Compound	Symmetry	Case	Functional	Remark	Result	experiment
Pt2SiTeY2	R3m	neutral vacant Y site (Va_Y) (10-fold site), 24-atom host supercell, chemical potentials taken from the elemental phases	GGA-PBEsol	-	formation energy E_f 3.6 eV	-
RbAu4In6	P-6m2	neutral Au-on-In antisite (11-fold site), 33-atom cell	r²SCAN	doubtful	DOS within ~0.4 eV of E_F 0.302 states/eV per atom	-
RhCo intermetallic	P63/mmc	(10-10) surface, 6.8 Å thick film	vdW-DF2	-	DOS within ~0.2 eV of E_F 1.538 states/eV per atom; spin polarisation of the electronic states near the Fermi level -32.70 %; maximum local spin moment 1.897 Bohr magnetons	-
In2SeS	P3m1	sheet, 1 layer	HSE06@PBE	-	calculated E_gap 2.5 eV	-
NiFe intermetallic	C2	-	GGA-PBEsol	-	formation energy 0.0 eV per atom	-
GePd2Si	Pmn21	at a (010) biaxial strain of -3%, indices referred to the ordered structure's axes	GGA-PBEsol	-	DOS within ~0.4 eV of E_F 0.255 states/eV per atom	-
RhIrO4 (rhodium iridium oxide)	Cmmm	(010) surface, 6.4 Å thick film	PW91	-	DOS within ~0.2 eV of E_F 0.673 states/eV per atom	-
GeS(11-20) surface	R3m	15.0 Å thick film	GGA-PBEsol	-	electron affinity 4.1 eV	GeS (Pnma): electron affinity = 4.11 eV (photoemission ionisation energy minus band gap)
SeTe8(100) surface	C2	14.8 Å thick film	GGA-PBE	-	calculated E_gap 0.5 eV	-
Sb2Te3	R-3m	Pb dopant on a Sb site (Pb_Sb), biaxial ε_∥ = -1% on (0001), doping level 1/14	PBE+D3(BJ)	doubtful	substitutional energy -0.3 eV	-
Ti4NbN5	Immm	O substituting for N (site 3 of 3), 20% O	LAK	-	DOS within ~0.4 eV of E_F 0.491 states/eV per atom	-
InCu3O2	R-3m	(0001) surface, 6.5 Å film	PBE+U	-	electron affinity 3.5 eV	-
SnO (tin oxide)	Pmn21	ultrathin sheet, number of layers: 1	LDA	doubtful: it relaxed to a cell whose proportions differ from the given one's by over 8%	cleavage energy 0.4 J m-2	-
Nb2MoW3	P3m1	-	SCAN	-	DOS within ~0.4 eV of E_F 0.482 states/eV per atom	-
HfSSi	P4/nmm	neutral vacant Si site (Va_Si), biaxially strained by -1% in the (001) plane, supercell of 24 atoms, pure-element chemical potentials	GGA-PBEsol	-	formation energy E_f 2.2 eV	-
1T-HfS2	-	ultrathin sheet, number of layers: 2	r2SCAN+rVV10	-	IP 6.7 eV	-